Calculated properties

* Nb2AlC MAX phase: DFT (r2SCAN) density 6.41 g/cm³, energy above competing phases 1 meV/atom, cohesive energy 6.61 eV/atom, states at Fermi level 0.39 per eV per atom; vs measured: density = 6.34 g/cm³ (polycrystal)
* tetragonal manganese iron nitride MnFeN2 [P-4m2], double counting: fixed, bands: r2scan, kelvin: 600: r2SCAN+DMFT at 600 K with a fixed double counting, paramagnetic paramagnet's gap by DMFT 0.0 eV, paramagnet's largest lasting local moment along one axis by DMFT 0.62 μB, largest instantaneous local moment along one axis by DMFT 1.98 μB
* monoclinic Cs-In-Sn-Bi compound Cs4InSn2Bi [C2/c]: DFT (r2SCAN) volume 47.8 Å³/atom
* Fe5NiRh3Ga [Amm2]: DFT (r2SCAN) volume 12.8 Å³/atom
* rhombohedral calcium magnesium vanadium oxide CaMgV2O4 [R-3m]: r2SCAN+U largest atomic moment 2.18 μB, magnetisation 0.00 T, lead of parallel spins over the best other order -181 meV per magnetic atom
* monoclinic neodymium zirconium vanadium oxide Nd2ZrVO6 [P21/c]: DFT (r2SCAN) energy of formation -3.42 eV/atom
* hexagonal copper chromium disulfide [P63mc]: hybrid DFT (HSE06) volume 16.6 Å³/atom; vs measured: CuCrS2 (R3m): volume = 16.35 Å³/atom (300 K, diffraction)
* rhombohedral beryllium aluminum fluoride Be2AlF7 [R-3]: derived from diffusion Monte Carlo on cohesion (with LDA's fixed nodes) and from the RPA on formation and cohesion (on r2SCAN's orbitals) shortfall of the RPA's cohesive energy 0.25 eV per atom
* tetragonal TaNi3CuZn2Ga [P4/nmm]: DFT (r2SCAN) energy of formation -0.27 eV/atom
* monoclinic bismuth iron oxide BiFe3O6 [C2/c]: r2SCAN+U+rVV10 density 6.31 g/cm³
* trigonal Th14SbAs6O7N7 [P3]: r2SCAN+rVV10 volume 20.0 Å³/atom
* tetragonal lithium copper niobium sulfide LiCu2NbS4(100) surface [I-4]: DFT (r2SCAN) (remark: perhaps lowered by a distortion) surface energy 0.45 J/m2
* tetragonal Mn4FeSiB2 [I4/mcm]: DFT (r2SCAN) net moment 1.40 μB/atom; vs measured: saturation moment per atom = 0.8759 μB (polycrystal, 5 K, SQUID magnetometry)
* orthorhombic cobalt titanium silicide Co2TiSi(121) surface [Pnma]: DFT (r2SCAN) (remark: perhaps lowered by a distortion) surface energy 2.22 J/m2
* tetragonal Ti-Cr-Ir compound TiCr2Ir3 [P4/mmm]: DFT (r2SCAN) largest atomic moment 2.79 μB, magnetisation 0.00 T, size of the spin polarisation at Fermi level 0.00 %, lead of parallel spins over the best other order -132 meV per magnetic atom
* CaPdO2 [Cmcm]: DFT (r2SCAN) net moment 0.00 μB/atom
* tetragonal Fe-Pt-Cu compound FePt2Cu [I4/mmm]: DFT (r2SCAN) bulk modulus 221 GPa
* rhombohedral AcAgAlNbO6 [R3]: DFT (r2SCAN) energy of formation -2.83 eV/atom
* YFeScCrN4 [C2/m]: DFT (r2SCAN) volume 11.0 Å³/atom
* cubic barium technetium oxide BaTcO3(211) surface [Pm-3m]: DFT (r2SCAN) surface energy 1.48 J/m2
* hexagonal aluminum molybdenum oxide AlMoO3 [P63/mmc]: r2SCAN+U volume 10.6 Å³/atom
* monoclinic tantalum vanadium oxide Ta2VO7 [Cc]: r2SCAN+U+rVV10 volume 11.2 Å³/atom
* monoclinic Re(NH3)2O(OH)2·2H2O [C2]: r2SCAN+rVV10 energy of formation -0.85 eV/atom
* tetragonal Zn-Sn-Bi compound ZnSnBi2 [I-42d]: r2SCAN+rVV10 volume 34.1 Å³/atom
* triclinic aluminum niobium oxide Al2NbO5 [P-1]: r2SCAN+rVV10 volume 10.8 Å³/atom
* cubic Mn-Ti-Al compound Mn2TiAl [Fm-3m]: DFT (r2SCAN) largest atomic moment 2.39 μB, magnetisation 0.71 T, size of the spin polarisation at Fermi level 18 %
* orthorhombic yttrium iron silicide Y3Fe4Si6 [Cmmm]: DFT (r2SCAN) shear modulus 70 GPa, Young's modulus 177 GPa
* spinel MnFe2O4 [Fd-3m]: r2SCAN+U density 4.93 g/cm³, energy above competing phases -39 meV/atom; vs measured: density = 5 g/cm³ (spinel, 293 K)
* tetragonal Hf-Cr compound HfCr4 [P4/nmm]: r2SCAN+rVV10 density 8.70 g/cm³, energy above competing phases 75 meV/atom, cohesive energy 4.26 eV/atom, states at Fermi level 0.31 per eV per atom
* tetragonal Co-Cu compound Co3Cu5 [P4/mmm]: DFT (r2SCAN) bulk modulus 178 GPa
* tetragonal scandium nickel silicide ScNi4Si2 [P42/mnm]: DFT (r2SCAN) volume 12.5 Å³/atom
* monoclinic cobalt manganese fluoride Co3MnF12 [C2/c]: r2SCAN+U net moment 0.00 μB/atom